We ran r2SCAN on monoclinic Sn4Ge2Se3Te3 (Pm, No. 6) and found that its cell length a is 7.366 Å, its unit-cell parameter b is 4.257 Å and its c-axis lattice parameter is 11.11 Å. When Ga substituting for Ti in TiO2-II (Pbcn) (25% Ga) is calculated with r2SCAN, the theoretical largest energy gap near the Fermi level is 2.087 eV and the theoretical energy of the lowest unoccupied state relative to the highest occupied state is 0.411 eV. In the lab, TiO2 (Pbcn) shows a band gap of 3.18 eV (powder, nanostructure, valence-loss EELS and UV-VIS diffuse reflectance). When the (11-20) face of rhombohedral InNbSi2 (R3m, No. 160) (thickness t = 3.4 Å) is calculated with LDA, the work function is 4.45 eV. We ran r2SCAN on the (1 0 0) face of orthorhombic PdNiGe2 (Pmn21, No. 31) (thickness t = 7.0 Å) and found that its E_surf is 1.36 J/m2. We ran PW91 on the (110) surface of L10 FeNi (P4/mmm) (5.2 Å film) (remark: doubtful: it includes the strain energy of another functional's geometry) and found that its E_surf is 2.33 J/m2. When hexagonal HfWN2 (P-6m2, No. 187) is calculated with MACE-MPA-0 (machine-learned potential), the E_form is -0.77 eV per atom. When the (11-20) surface of ScGaN2 (P3m1) (8.5 Å film) is calculated with LDA, the VBM depth below vacuum is 4.66 eV. We ran PET-OMat-S (machine-learned potential) on a neutral N vacancy in tetragonal Zr2TaC2N (I4/mmm, No. 139) (30 atoms per supercell, pure elements as reference) and found that its defect formation enthalpy ΔH_f is 2.14 eV. When monoclinic ordered NaCl0.6I0.4 (C2/m, No. 12) is calculated with PBE (remark: doubtful), the directionally averaged hole effective mass (harmonic mean) is 1.130 m₀. We ran PBEsol on the (0 1 0) face of monoclinic Ge2Sb2Te5 (Cm, No. 8) (thickness t = 6.0 Å) and found that its E_surf is 0.18 J/m2. We ran WC on the (0 0 1) face of B20 NiSi (P213, No. 198) (thickness t = 6.7 Å) and found that its work function is 4.56 eV. Experimentally, NiSi (Pnma) has a work function of 4.84 eV. When a neutral Si-on-Ge antisite (next to 3 Si and 1 Sn) in rhombohedral ordered Sn0.25Si0.25Ge0.5 (R3m, No. 160) (28-site supercell) is calculated with PBE, the average DOS within approximately ±0.4 eV of the Fermi level is 0.075 states/eV per atom.